Simulation summary

delafossite PdCoO2 (#166), (11-20) facet, 5.6 Å film; LDA; work function: 5.1 eV; vs experiment: PdCoO2 (R-3m): work function = 7.8 eV (single crystal, (0001) face, scanning tunnelling microscopy)
LiCd intermetallic, (111) surface slab, about 8 Å thick, with In for the outermost Cd; PBEsol; mean distance to the nearest neighbour: 2.833 Å; height between the outermost atoms: 6.712 Å; distance from a replaced site to the nearest atom of the rest of the film: 2.856 Å
rutile-type SiO2, (100) facet, 10.5 Å film; RPBE; electron affinity: 4.1 eV; vs experiment: SiO2 (amorphous): electron affinity = 0.9 eV (300 K, approximate)
copper nickel tin selenide Cu2NiSnSe4 (#82), aluminum incorporated on the tin sublattice (AlSn), 1 in 4; PBEsol; substitution energy: -0.9 eV
rhombohedral Bi (R-3m), (11-20) surface, 13.7 Å film; optB88-vdW (remark: doubtful: it includes the strain energy of another functional's geometry); surface energy: 0.5 J/m2; vs experiment: Bi (phase not stated): mean surface energy = 0.501 J/m² (509 to 518 K)
beta-Ge3N4, (0001) facet, 7.8 Å film; HSE06@PBE; computed band gap: 1.9 eV
lithium sulfide LiS (#194); r2SCAN; lattice constant a: 3.960 Å; lattice constant c: 9.582 Å; density: 1.991 g/cm³; mean distance to the nearest neighbour: 2.361 Å; mean distance from S to its nearest neighbour: 2.138 Å
copper zinc oxide CuZnO2 (#115); PBE; lattice constant a: 3.198 Å; lattice constant c: 4.708 Å